DFT results

Compound  Space group  Case  measured  Method  Remark  Result
Cd6TiO8  Fm-3m, No. 225  -  -  SevenNet-0 (machine-learned potential)  -  modulus of rigidity (Hill average) 36.89 GPa; Young's modulus (Voigt–Reuss–Hill average) 100.8 GPa; elastic stiffness coefficient c11 167.4 GPa; elastic stiffness coefficient c12 104.2 GPa; elastic stiffness coefficient c44 40.87 GPa; Voigt-Reuss-Hill Poisson ratio ν_VRH 0.366
ordered In0.5Al0.5P0.25As0.75  P-4m2, No. 115  -  -  DFT-r2SCAN  -  average volume per atom 24.9 Å^3/atom
ordered HfZr0.5Ti0.5Si  Fmm2, No. 42  -  -  DFT-HSE06  -  calculated band gap 0.00 eV
Na3La3S3Te2Se  Cm, No. 8  -  -  DFT-r2SCAN  -  average distance from the Na site to its 6 nearest neighbors 3.129 Å
Mg2Cd2HgTe5  R3m  -  -  DFT-PBEsol  -  heat of formation -0.50 eV atom⁻¹
HfAg2  P4/nmm, No. 129  external pressure of 7.5 GPa  -  DFT-PBEsol  -  lowest zone-center optical phonon frequency (negative if imaginary) 74.10 cm^-1
KLa2RuO6  C2/m, No. 12  -  -  DFT (LDA)  not the ground state  largest single-site spin moment (m_max) 1.904 μB
MgHgZnSSe2  Cc, No. 9  -  -  DFT-r2SCAN  doubtful  hole conductivity effective mass (directional harmonic mean) 0.364 m_e
Fe3PdO  Pm-3m, No. 221  constrained to the Fe3PdN lattice  -  DFT-r2SCAN  without LO-TO splitting  ω_max(Γ) 614 cm^-1
ScPdSn  F-43m  -  -  PET-OMAD-S (machine-learned potential)  without LO-TO splitting  ω_max(Γ) 198 cm^-1
Hf2Ru  P4/mmm  on the lattice of Ta2Ru  -  SevenNet-l3i5 (machine-learned potential)  -  lowest zone-center optical phonon frequency (negative if imaginary) 51.73 cm^-1
CaHg  Cmcm, No. 63  -  -  MACE-MPA-0 (machine-learned potential)  -  average volume per atom 28.8 Å^3/atom
PbSiO4  P2/c, No. 13  -  -  DFT-HSE06  -  calculated Eg^dir 2.444 eV
InBiO4  Cmmm, No. 65  (001) in-plane biaxial strain of -0.75%  -  SevenNet-l3i5 (machine-learned potential)  -  strain energy 0.959 meV atom⁻¹; average in-plane normal stress (+ tensile, − compressive) -1.479 GPa
BaTiO3  Amm2  -  highest zone-centre phonon = 532 cm⁻¹ (Raman scattering)  DFT-r2SCAN  without LO-TO splitting  ω_max(Γ) 545 cm^-1
Mo3PtSe8  R-3, No. 148  -  -  PBEsol+SOC  -  DOS near EF (about ±0.4 eV) 0.545 states/eV per atom; largest single-site spin moment (m_max) 1.220 μB; largest magnitude of the atomic orbital moment μL 0.021 μB
MoSTe  Cm, No. 8  -  -  r2SCAN+D3(BJ)  without LO-TO splitting  ω_max(Γ) 413 cm^-1
Br4ICl3  Imm2  -  -  r2SCAN+D3(BJ)  -  calculated band gap 1.51 eV
ZrRh2Au  P4/mmm, No. 123  -  -  vdW-DF-cx  -  heat of formation -0.70 eV atom⁻¹
MgIr2Sn2  P-3m1  -1.5% biaxial strain in the (11-20) plane  -  OFR2  -  DOS near EF (about ±0.2 eV) 0.398 states/eV per atom; strain energy 6.460 meV atom⁻¹; average in-plane normal stress (+ tensile, − compressive) -3.958 GPa
Au5Si  P-62m  -  -  SOGGA11  -  DOS near EF (about ±0.2 eV) 0.328 states/eV per atom
YNiHgSn2  I-4m2  -  -  DFT (LDA)  without LO-TO splitting  ω_max(Γ) 214 cm^-1
Sn3As2Se3S3  P1, No. 1  -  -  DFT-r2SCAN  -  electron effective mass m* 0.33 m_e
ordered CoNiGe0.5Si0.5  P4mm, No. 99  -  -  DFT-r2SCAN  doubtful  average volume per atom 11.6 Å^3/atom